With r2SCAN+rVV10, we obtain for the (110) surface of BaSr4Te5 (I4/mmm) a VBM depth below vacuum of 4.67 eV.

With DFT-r2SCAN, we obtain for the (100) surface of La2FeB10 (Pbam) a surface energy per unit area of 2.55 J/m2.

Calculations on K₃Li₂Ag₄Sb₃S₁₂ (I4̄) with r2SCAN+rVV10 yield an E_f of -0.66 eV/atom.

Calculations on the K-Cu compound KCu₉ (P3̄1m) with r2SCAN+rVV10 yield an area-weighted mean surface energy from the Wulff construction of 0.92 J/m2, a percentage area of the main crystallographic form in the equilibrium habit of 46 %, a flatness of the minimum-surface-energy crystal shape of 2.19, an elongation of the crystal's equilibrium form of 1, an equilibrium crystal shape (ECS) sphericity Ψ of 0.84 and a formation energy ΔE_f for a 5 nm crystallite of 0.287 eV/atom.

Calculations on a (011̄2) slab of CdCN₂ (R3̄m) with DFT-r2SCAN yield a surface energy per unit area of 0.41 J/m2.

Calculations on NbAlSb (P4/nmm) with r2SCAN+rVV10 yield a density of 6.86 g/cc, an energy relative to competing phases of 141 meV per atom, a cohesive energy E_c of 4.71 eV/atom and a DOS at the Fermi level of 0.49 per eV per atom.

Calculations on Gd₁₆Si₈O₃₉ (P1) with DFT-r2SCAN (remark: the magnetic order is undecided) yield a net magnetic moment μ of 0.00 μB per atom.

Calculations on PtGa (P4/mmm) with DFT-r2SCAN yield a density of 14.76 g/cc, a cohesive energy E_c of 4.77 eV/atom and a DOS at the Fermi level of 0.266 per eV per atom.

With the study of adsorption in HSE06+D4 (starting from r2SCAN's structures), we obtain for a (0001) slab of Ti₂Ta₅W₂Hg₂B₁₆ (R3̄m) an O adsorption energy (HSE06+D4) of 2.37 eV.

With DFT-r2SCAN, we obtain for the sodium gadolinium iodide NaGdI₄ (P2/m) a FM stabilisation energy against the most favourable competing order of -1 meV per magnetic atom.

With DFT-r2SCAN, we obtain for Ba8Bi5Mg3O24 (Pm-3m) a bulk modulus K of 117 GPa.

With r2SCAN+U, we obtain for the nickel tin fluoride NiSnF₄ (P1̄) an E_f of -2.34 eV/atom.

With r2SCAN+U, we obtain for CaCdMn11Al7Si11O44(AsO4) (P1) an E_f of -2.81 eV/atom.

In experiments on ZnCO3 (R-3c), the volume is 9.39 Å³/atom (diffraction). Calculations on smithsonite (ZnCO₃) with DFT-r2SCAN yield a volume of 9.3 Å^3/atom.

With DFT-r2SCAN, we obtain for the Co-Ni-Ir compound Co₃NiIr₂ (C2/m) a bulk modulus K of 260 GPa.

Calculations on SrRhAsF (P4/nmm) with DFT-r2SCAN yield a density of 6.41 g/cc, an energy relative to competing phases of -30 meV per atom, a cohesive energy E_c of 4.92 eV/atom and a DOS at the Fermi level of 0.33 per eV per atom.